At the r2SCAN+U+rVV10 level, CuTcO4 in Pbcn shows a volume of 11.2 Å³ per atom.

At the vdW-DF3-opt2 level, Ta3TeBr7 in No. 156 shows a volume of 26.9 Å³ per atom.

At the DFT (r2SCAN) level, Sc4WC4Te in No. 166 shows a volume of 14.1 Å³ per atom.

According to DFT (r2SCAN), BeZnP4 in No. 14 has a volume of 17.8 Å³ per atom.

At the r2SCAN+rVV10 level, K3Mg2F7 in I4/mmm shows a volume of 13.6 Å³ per atom.

According to DFT (r2SCAN), NbW4 in No. 87 has a volume of 16.3 Å³ per atom.

At the DFT (r2SCAN) level, SmTa26C27 in No. 8 shows a volume of 11.5 Å³ per atom.

At the r2SCAN+rVV10 level, ordered Sr0.5Ca0.5Bi3 in No. 225 shows a volume of 30.9 Å³ per atom.

According to r2SCAN+U+rVV10, NiV2O6 in No. 12 has a volume of 10.7 Å³ per atom. Experimentally, NiV2O6 (P-1) has a volume of 10.88 Å³/atom (diffraction).

At the DFT-PBEsol level, YNiIn2 in No. 107 shows a volume of 19.8 Å³ per atom. When YNiIn2 (Cmcm) is measured, the volume is 20.52 Å³/atom (diffraction).

According to r2SCAN+rVV10, NaZnGa3GeTe4 in No. 198 has a volume of 27.6 Å³ per atom.

At the hybrid DFT (HSE06) level, In4AlAs5 in I-4 shows a volume of 27.2 Å³ per atom.

At the DFT (r2SCAN) level, Ti4GeSi7 in P-1 shows a volume of 14.4 Å³ per atom.

At the r2SCAN+rVV10 level, Na2Li2Ru7Ga2Al6 in No. 129 shows a volume of 16.6 Å³ per atom.

At the DFT (r2SCAN) level, Co2Ni5Al in No. 123 shows a volume of 10.8 Å³ per atom.

At the r2SCAN+U level, Mg13Mn17O48 in P-1 shows a volume of 10.6 Å³ per atom.

At the r2SCAN+rVV10 level, Ba2La2As3 in No. 166 shows a volume of 37.2 Å³ per atom.

At the DFT (r2SCAN) level, Gd4Cr4SiO20 in No. 88 shows a volume of 12.4 Å³ per atom.

According to r2SCAN+U, Ni2FeO2(BO3) in No. 55 has a volume of 9.4 Å³ per atom. In the lab, it shows a volume of 9.38 Å³/atom (diffraction).

According to DFT (r2SCAN), Li4CdGe2TeSe6 in No. 5 has a volume of 25.1 Å³ per atom.

At the DFT (r2SCAN) level, Ta2NbC3 in No. 139 shows a volume of 11.2 Å³ per atom.

At the hybrid DFT (HSE06) level, SrAlAsTe in No. 29 shows a volume of 31.8 Å³ per atom.

At the DFT (r2SCAN) level, Ni5Cr2O8 in No. 147 shows a volume of 9.3 Å³ per atom.

According to DFT (r2SCAN), pyrite-type Ir3Te8 in No. 148 has a volume of 25.0 Å³ per atom.